First-principles data

formula, symmetry, system, method, computed band gap [eV], experiment
orthorhombic InGaTe₅, Cmc2₁, -, HSE06+D3(BJ), 1.25, -
AuCu2Sn, I-4m2, -, hybrid DFT (HSE06), 0.00, -
tetragonal ordered Sc₀.₅In₀.₅N, P4mm, -, DFT (r2SCAN), 0.80, -
δ-gallium monoselenide, P6₃mc, -, RS-DDH, 1.90, "GaSe (P63mc): band gap 3.5 eV (film, 1 layer, 77 K, scanning tunnelling spectroscopy)"
tetragonal SrAg₃Ga, I4mm, -, hybrid DFT (HSE06), 0.00, -
cubic PtAlPb, F-43m, -, hybrid DFT (HSE06), 0.00, -
cubic TiPtSi, F-43m, at 12 GPa, PBEsol+DMFT, 0.91, -
wurtzite indium monoantimonide, -, -3% biaxial strain in the (0001) plane, hybrid DFT (HSE06), 0.40, "unstrained InSb (zincblende, F-43m): band gap 0.17 eV (300 K)"
monoclinic LaGa₂AlSb₄, C2/m, -, hybrid DFT (HSE06), 0.00, -
monoclinic InBiSe₂Te, Cm, -, HSE06+D3(BJ), 0.54, -
ZrMo2O8, Pmn21, +2% uniaxial strain along [001], DFT-PBEsol, 3.16, -
trigonal MgBeAsH, P3m1, on the lattice of MgBePH, hybrid DFT (HSE06), 0.00, -
monoclinic CaV₂O₆ (calcium metavanadate), C2/m, -4.5% biaxial strain in the (001) plane, hybrid DFT (HSE06), 4.61, -
trigonal YTlSnI₆, P312, on the lattice of YTlGeI6, PBE0, 3.79, -
tetragonal Ag₂AlBSe₄, I-4, -, DD-r²SCANH, 2.71, -
monoclinic K₂Cd₂OSe₂, C2/m, +3% biaxial strain in the (010) plane, evGW@r²SCAN, 2.72, -
cubic La₄O, Pm-3m, -1.6% biaxial strain in the (110) plane, WC, 0.00, -
monoclinic Mg₂Sn₂Se₃Te, Cm, on the lattice of Mg2Pb2Se3Te, B1WC, 1.11, -
orthorhombic Cu₂SiS₂Te, Imm2, at 8 GPa, revTPSS, 0.70, -
monoclinic WAu₅, P2/m, -, DFT-PBEsol, 0.00, -
tetragonal ScNiGa₅, P4/mmm, -, hybrid DFT (HSE06), 0.00, -
monoclinic ordered Ge₀.₇₅Sn₀.₂₅O₂, C2/m, -, DFT-PBEsol, 1.21, -
rhombohedral Ga₅Al₂SbAs₆, R3m, -, SOGGA11, 0.00, -
cubic Cr₃Si (trichromium silicide), Pm-3n, -2% biaxial strain in the (111) plane, hybrid DFT (HSE06), 0.00, "unstrained Cr3Si (A15, Pm-3n): band gap 0 eV (metallic, no gap)"